| Formula | Symmetry | System | Theory | Remark | Result | expt. |
|---|---|---|---|---|---|---|
| CaMnAsH | P4/nmm, no. 129 | under 10 GPa pressure | PBEsol+DMFT | - | largest paramagnetic-state d-shell local moment at long times 1.850 μ_B; largest unscreened (instantaneous) d-shell local moment 2.573 μ_B | - |
| C₁₂H₈Br₂AgN₄ | P1̄, no. 2 | - | vdW-DF-cx | doubtful: a missing or small moment may come from starting with too little spin, or none | density of states within about 0.4 eV of the Fermi energy 0.104 states/eV per atom | - |
| Cr2PdTe6 | P-31m | at 8 GPa | DFT (r2SCAN) | - | density of states within about 0.2 eV of the Fermi energy 0.330 states/eV per atom; spin polarization P close to the Fermi level 33.81 %; largest atomic spin magnetic moment 2.620 μ_B | - |
| 2H-Si | - | - | Stillinger-Weber (force field) | - | V/N 20.0 Å^3/atom | Si (Fd-3m): volume 20.02 Å³/atom (diffraction) |
| L10 FeNi | - | ε_[001] = -2.4%, uniaxial | r2SCAN-L | - | net spin moment 1.65 μB/atom | unstrained Fe0.5Ni0.5 (alloy, Fm-3m): saturation moment per atom 1.56 μB (single crystal, 300 K, disordered, volume magnetization) |
| quaternary Heusler CrFeCoGe | - | (001) in-plane biaxial strain of -1.6% | DFT (PBEsol) | - | V/N 11.1 Å^3/atom | - |
| Cs₂PdH₆ | Fm3̄m, no. 225 | - | DFT (LDA) | - | E_f -0.38 eV/atom | - |
| NiAgB2F8 | P-3m1 | - | SevenNet-l3i5 (machine-learned potential) | - | C44 11.39 GPa; Poisson's ratio (Voigt–Reuss–Hill average) 0.214; polycrystalline longitudinal sound velocity 3.122 km s⁻¹; polycrystalline transverse sound velocity 1.884 km s⁻¹; elastic Debye temperature θD 254.1 K | - |
| WTi₂IrO₈ | Cmm2, no. 35 | ε_[001] = +0.75%, uniaxial | MGGAC | - | density of states within about 0.4 eV of the Fermi energy 0.235 states/eV per atom | - |
| Y₃TaO₇ | Cmcm, no. 63 | (010) in-plane biaxial strain of -3% | DFT (r2SCAN) | - | V/N 12.7 Å^3/atom | unstrained Y3TaO7 (C2221): volume 13.17 Å³/atom (diffraction) |
| AuAl₈ | I4/mmm, no. 139 | - | WC | - | density of states within about 0.2 eV of the Fermi energy 0.330 states/eV per atom | - |
| Ti2CoCu | P4/mmm | - | RPA@PBEsol | doubtful: it includes the strain energy of another functional's geometry | E_f -0.22 eV/atom | - |
| Ba₂PbS₃ | P3̄m1, no. 164 | - | hybrid DFT (HSE06) | - | electron effective mass 0.37 m₀ | - |
| ordered MgSn₀.₅Si₀.₅N₂ | I4̄, no. 82 | ε_[001] = +2%, uniaxial | DFT (PBEsol) | without LO-TO splitting | highest phonon wavenumber at q = 0 (without LO–TO splitting) 764 cm-1 | - |
| In₂NAs | R3m, no. 160 | - | DFT (LDA) | - | density of states within about 0.2 eV of the Fermi energy 0.189 states/eV per atom | - |
| TiSi2-type RuAl₂ | - | ε_[010] = +3.6%, uniaxial | hybrid DFT (HSE06) | - | V/N 14.0 Å^3/atom | - |